Computed values

When CdHg2Zn2Te5 [R3m] is calculated with PET-OMAD-S (machine-learned potential) (remark: without LO-TO splitting), the highest Γ-point phonon frequency is 184 1/cm. In experiments on BaSi2 (orthorhombic, Pnma), the highest zone-centre phonon is 486 cm⁻¹ (film, Raman microscopy). We ran HSE06 on trigonal BaSi2 [P-3m1] (+5.4% shear strain between [0001] and [1-100]) (remark: without LO-TO splitting) and found that its highest Γ-point phonon frequency is 422 1/cm.